As measured, CdTe (F-43m) has an electron mass of 0.096 m_e (298 K, density-of-states). cubic CdTe was studied in r2SCAN, where its mean electron mass equals 0.09 electron masses.
zinc blende Sn$_{0.5}$Ge$_{0.5}$ (-1.5% biaxial strain in the (001) plane) was studied in PBEsol, where its bulk modulus equals 57 GPa.
nickeline (NiAs) was studied in PBE, where its density of states within about 0.2 eV of the Fermi level equals 0.605 states/eV per atom.
tetragonal AlBAs$_{2}$ in P$\bar{4}$m2, no. 115 (+0.5% uniaxial strain along [100]) was studied in PBEsol, where its bulk modulus equals 95 GPa.
Within PBE, rock-salt SrS in Fm-3m is found to have a shear modulus (Hill average) of 32.38 GPa, a Young's modulus (Hill average) of 79.50 GPa, an elastic constant C11 of 107.9 GPa, an elastic constant C12 of 19.04 GPa and an elastic constant C44 of 26.16 GPa.
Experimentally, V3Si (Pm-3n) has a density of 5.67 g/cm³ (X-ray) and a = 4.71 Å (A15, Cr3Si type). A15 V3Si in Pm-3n was studied in PBEsol, where its density equals 5.970 g/cm³, its mean distance to the nearest neighbour equals 2.394 Å, its lattice constant a equals 4.652 Å and its mean distance from the Si site to its 12 nearest neighbours equals 2.600 Å.
hexagonal RuZr$_{2}$Si in P6$_{3}$/mmc, no. 194 was studied in PBEsol, where its energy of formation equals -0.3 eV per atom.
trigonal GeSSe in P3m1, no. 156 was studied in PBE+D3(BJ), where its calculated band gap equals 0.0 eV.
In the lab, unstrained PbSe (Fm-3m) shows a volume of 28.45 Å³/atom (120 K, diffraction). Within GFN1-xTB (tight binding), clausthalite (PbSe) (-0.5% biaxial strain in the (111) plane) is found to have a volume of 26 Å³ per atom.
trigonal ordered Ga$_{0.5}$Sc$_{0.5}$N in P3m1, no. 156 was studied in PBEsol, where its bulk modulus equals 157 GPa.
In experiments on ScH2 (Fm-3m), the volume is 9.12 Å³/atom (diffraction). Within PET-OMat-S (machine-learned potential), fluorite-type ScH$_{2}$ is found to have a volume of 9 Å³ per atom.
As measured, AlRu2Nb (Fm-3m) at ambient pressure has a = 6.15 Å (295 K, powder X-ray diffraction). cubic AlRu$_{2}$Nb in Fm$\bar{3}$m, no. 225 (at 3 GPa) was studied in PBEsol, where its lattice constant a equals 6.100 Å, its density equals 9.425 g/cm³, its mean distance to the nearest neighbour equals 2.641 Å, its shortest distance from Nb to its first shell of neighbours equals 2.641 Å, its longest distance from Nb to its first shell of neighbours equals 2.641 Å and its change in volume equals -1.156 %.
Experiment gives unstrained AlP (cubic, F-43m) a smallest direct gap of 3.6 eV (4.2 K, at Γ point). zinc-blende AlP in F-43m (+1.6% uniaxial strain along [001]) was studied in HSE06@PBE, where its calculated smallest direct gap equals 4.068 eV.
Within PBEsol, HfZrCN in P3m1 is found to have an elastic Debye temperature of 563.0 K.
In experiments on unstrained BN (cubic, F-43m), the band gap is 6.1 eV (single crystal, indirect, absorption onset, reflectance and transmittance). Within HSE03, cubic BN (+2.4% uniaxial strain along [110], other dimensions held) is found to have a calculated band gap of 5.3 eV.
Within PBEsol, Heusler YCu2In in Fm-3m is found to have a density of states within about 0.2 eV of the Fermi level of 0.342 states/eV per atom, a mean Fermi velocity of 6.759 10⁵ m/s, a shear modulus (Hill average) of 42.88 GPa, a Young's modulus (Hill average) of 112.2 GPa, an elastic constant C11 of 142.1 GPa and an elastic constant C12 of 74.93 GPa.
Hf2CSn in P63/mmc (on the lattice of Nb2CSn) was studied in PBEsol, where its resistivity from phonons at 300 K (in the basal plane) equals 9.814 μΩ cm, its resistivity from phonons at 300 K (along c) equals 16.02 μΩ cm, its electron-phonon coupling constant λ equals 0.356 and its electrons' mean free path at 300 K equals 13.14 nm.
Within PBEsol, ZrHfC2 in P4/mmm is found to have an elastic constant C33 of 519.4 GPa, an elastic constant C44 of 164.3 GPa, a Drude plasma energy (mean over directions) of 3.260 eV, a Drude plasma energy (in the basal plane) of 3.258 eV, a Drude plasma energy (along c) of 3.264 eV and a resistivity times mean free path, ρλ (mean over directions) of 29.71 10⁻¹⁶ Ω m².
Within r2SCAN, cubic ZnMg$_{2}$ in Fm$\bar{3}$m, no. 225 is found to have an electron-phonon coupling constant λ of 0.309 and an electrons' mean free path at 300 K of 18.01 nm.
Measurements on Li (Im-3m) find a plasma energy of 6.4 eV (Drude fit to optical data) and a plasma energy of 6.4 eV (by fitting optical data). hcp Li was studied in PBE, where its density of states within about 0.2 eV of the Fermi level equals 0.487 states/eV per atom, its mean Fermi velocity equals 7.744 10⁵ m/s, its Drude plasma energy (mean over directions) equals 6.580 eV, its Drude plasma energy (in the basal plane) equals 6.590 eV, its Drude plasma energy (along c) equals 6.559 eV and its resistivity times mean free path, ρλ (mean over directions) equals 9.554 10⁻¹⁶ Ω m².
tetragonal TaMoCN in P4/mmm, no. 123 was studied in MACE-MPA-0 (machine-learned potential), where its lowest optical phonon at the zone centre (negative if imaginary) equals -121.4 cm⁻¹.
cubic ordered Mg$_{0.75}$Zn$_{0.25}$O in Pm$\bar{3}$m, no. 221 (-1% biaxial strain in the (001) plane) was studied in PBEsol, where its volume equals 9 Å³ per atom.
Within PET-MAD-S 1.6 (machine-learned potential), trigonal ZnBeSeTe in P3m1, no. 156 (+1.5% biaxial strain in the (0001) plane, other dimensions held) is found to have an energy relative to the unstrained cell of 4.419 meV/atom and a mean in-plane stress, positive in tension of 2.000 GPa.
Measurements on WB (I41/amd) find a volume of 10.27 Å³/atom (diffraction). Within PET-OMAD-S (machine-learned potential), α-WB in I4$_{1}$/amd, no. 141 is found to have a volume of 10 Å³ per atom.